- orthorhombic Rb$_{3}$PdVO$_{4}$ (Cmcm, no. 63): PBE+U largest single-site spin moment (m$_{max}$) 1.750 Bohr magnetons
- 27R-SiC (R3m, no. 160): r2SCAN effective mass of electrons 0.39 m0 [experiment: SiC (phase not stated): electron mass = 0.6 m_e]
- orthorhombic Cs$_{2}$AgInBr$_{3}$Cl$_{3}$ (Cmmm, no. 65): r2SCAN volume per atom 32 Å^3/atom
- orthorhombic TiNiGeSi (Pmn2$_{1}$, no. 31): PBEsol volume per atom 13 Å^3/atom
- cubic NiTa$_{2}$ (Fm-3m, no. 225): PBE volume per atom 18 Å^3/atom [experiment: NiTa2 (I4/mcm): volume = 15.69 Å³/atom (diffraction)]
- monoclinic WMoTe$_{4}$ (Pm, no. 6), -3% (001) biaxial strain: PBE electronic DOS in a window of about ±0.4 eV centered on the Fermi energy 0.308 states/eV per atom
- monoclinic CdCuW$_{2}$O$_{8}$ (P2, no. 3): PBE (remark: doubtful) net magnetic moment μ 0.1 μB per atom
- monoclinic CoNi$_{3}$Si$_{4}$ (Pm, no. 6), +1.5% (010) biaxial strain: PBE longest Ni–X distance (X = first-shell neighbor) 2.750 Å, lattice strain Δd/d$_{0}$ of the (010) planes -2.526 %
- rhombohedral InGaO$_{3}$ (R32, no. 155), +2% (0001) biaxial strain: PBEsol (remark: doubtful) harmonic average of the effective mass of holes over crystal directions 2.507 m0
- trigonal SnPtS$_{4}$ (P-3m1, no. 164): rev-vdW-DF2 incompressibility 43 GPa
- orthorhombic Li$_{4}$AlTaO$_{6}$ (Amm2, no. 38): PBEsol cell parameter a 3.965 Å, b-axis lattice constant 10.33 Å, c lattice constant 6.177 Å, density ρ 4.356 g/cm3, nearest-neighbor distance averaged over all atoms 1.871 Å, minimum first-shell distance around Li 1.919 Å
- tetragonal CrFeAl$_{2}$Ge$_{2}$ (P-4m2, no. 115): PET-OMat-S (machine-learned potential) volume per atom 15 Å^3/atom
- orthorhombic B$_{4}$N$_{3}$P (Imm2, no. 44): PBE+D3 (remark: doubtful: it includes the strain energy of another functional's geometry) formation energy per atom -0.5 eV atom⁻¹
- Nb$_{2}$CAs MAX phase, -2.4% (0001) biaxial strain: r²SCAN+rVV10 theoretical band gap 0.0 eV [experiment: unstrained Nb2CAs (P63/mmc): band gap = 0 eV (a metal, no gap)]
- cubic CuCr$_{4}$AlTe$_{8}$ (F-43m, no. 216), uniaxial [110] strain of +2.4%, laterally clamped: PBE net magnetic moment μ 0.9 μB per atom
- Bi2Te3 (R-3m): GFN1-xTB (tight binding) volume per atom 30 Å^3/atom [experiment: volume = 33.87 Å³/atom (diffraction)]
- orthorhombic MnS$_{2}$ (Pnnm, no. 58), under uniaxial strain of +0.75% in the [100] direction: r2SCAN electronic DOS in a window of about ±0.2 eV centered on the Fermi energy 0.202 states/eV per atom, largest single-site spin moment (m$_{max}$) 1.469 Bohr magnetons [experiment: unstrained MnS2 (Pa-3): ordered moment = 5 μB (for Mn, 4.2 K)]
- orthorhombic NbOTe (Pmn2$_{1}$, no. 31), under an applied pressure of 10 GPa: rSCAN electronic DOS in a window of about ±0.2 eV centered on the Fermi energy 0.555 states/eV per atom
- Sn3SiC4 (P-43m): r2SCAN volume per atom 14 Å^3/atom
- Li4NiHg2Sn (R3m), +0.8% uniaxial strain along [0001]: LAK electronic DOS in a window of about ±0.2 eV centered on the Fermi energy 0.318 states/eV per atom
- alpha-Ti$_{3}$C$_{2}$Si: PBE (remark: doubtful: it includes the strain energy of another functional's geometry) formation energy per atom -0.9 eV atom⁻¹
- trigonal MgBe$_{2}$Zn$_{3}$Se$_{6}$ (P31m, no. 157): PET-OMat-S+D3(BJ) (machine-learned potential) min. optical phonon freq. at Γ (imag. as negative) 61.74 1/cm
- AlB2-type NbB$_{2}$: SevenNet-l3i5 (machine-learned potential) volume per atom 9 Å^3/atom
- orthorhombic WMoIrAg (Pmm2, no. 25): RPBE electronic DOS in a window of about ±0.2 eV centered on the Fermi energy 0.680 states/eV per atom, average v$_{F}$ 3.969 10⁵ m/s